Calculated properties

compound & symmetry & system & method & remark & result & expt. \\
\hline
B2AsP & P-4m2 & 1 + 1 superlattice & LDA & - & volume 12 Å³ per atom & - \\
B2 PdAl & - & - & LDA (VWN) & - & density of states within about 0.4 eV of the Fermi level 0.321 states/eV per atom & - \\
MgCdCo2Ni2In2 & P-4m2 & 1 + 1 superlattice & LDA & - & net magnetic moment 0.0 μB per atom & - \\
Co3Ni3Cu2 & Pmm2 & 1 + 1 superlattice & PBEsol & - & density 9.379 g/cm³; mean distance to the nearest neighbour 2.439 Å; lattice constant a 2.445 Å; lattice constant b 8.074 Å; lattice constant c 4.306 Å; mean distance from Ni to its 12 nearest neighbours 2.469 Å & - \\
MoWRhCo & Pmmm, No. 47 & 2/2 superlattice & BEEF-vdW & doubtful: it includes the strain energy of another functional's geometry & formation energy 0.0 eV per atom & - \\
V$_2$Co$_3$Rh$_3$ & R$\bar{3}$m, No. 166 & 1/1 superlattice & SevenNet-l3i5 (machine-learned potential) & - & formation energy -0.2 eV per atom & - \\
Mo$_3$Cd & Pm$\bar{3}$n, No. 223 & - & PBEsol & - & volume 16 Å³ per atom & - \\
Ta4ReWMn2 & Pmm2 & - & r2SCAN & - & volume 15 Å³ per atom & - \\
Cu$_3$Sn & P6$_3$/mmc, No. 194 & - & r2SCAN & - & reflectance at 589 nm 62.13 %; refractive index at 193 nm 1.264; extinction coefficient at 193 nm 2.101 & - \\
BeMgCdSSe2 & Pmm2 & 1 + 1 superlattice & mBJ & - & calculated band gap 2.9 eV & - \\
Re$_2$S$_2$TeSe & Imm2, No. 44 & 1/1 superlattice & LDA & - & density of states within about 0.4 eV of the Fermi level 0.140 states/eV per atom & - \\
CsKBa$_2$Sb$_2$ & P$\bar{3}$m1, No. 164 & 1/1 superlattice & vdW-DF-C09 & - & formation energy -1.0 eV per atom & - \\
CsScO$_2$ & R$\bar{3}$m, No. 166 & - & r2SCAN & - & formation energy -2.8 eV per atom & - \\
TaCoNiAl & P3m1 & 3 + 3 superlattice & PBEsol & - & formation energy -0.5 eV per atom & - \\
ordered Mo$_{0.5}$W$_{0.5}$V$_4$ & P4/n, No. 85 & 2/2 superlattice & PBEsol & - & density of states within about 0.4 eV of the Fermi level 1.351 states/eV per atom & - \\
BaPdAgSb2 & P4/nmm & - & r2SCAN & - & density of states within about 0.4 eV of the Fermi level 0.344 states/eV per atom & - \\
Cu3Al & Pmmn & - & WC & - & density of states within about 0.4 eV of the Fermi level 0.308 states/eV per atom & - \\
Zr2Rh & I4/mmm & - & PBEsol & - & density of states within about 0.4 eV of the Fermi level 0.809 states/eV per atom & - \\
HfTiBr6 & P-31m & - & HSE06+D3(BJ) & doubtful & largest spin moment on one atom 0.008 μB & - \\
TaNbPd & P4/nbm, No. 125 & 2/2 superlattice & PBEsol & - & formation energy -0.1 eV per atom & - \\
Zn$_2$HfSnO$_6$ & R3, No. 146 & 2/2 superlattice & HSE06 & - & mean electron effective mass 0.32 electron masses & - \\
1T-PdSe2 & P-3m1 & - & r2SCAN+D3(BJ) & - & volume 20 Å³ per atom & PdSe2 (Pbca): volume 21.20 Å³/atom (diffraction) \\
Ti$_4$CdAu & Pmmn, No. 59 & 2/2 superlattice & r2SCAN & - & formation energy -0.2 eV per atom & - \\
TiIr2 & C2/m & - & r2SCAN+SOC & doubtful: it includes the strain energy of another functional's geometry & formation energy -0.8 eV per atom & - \\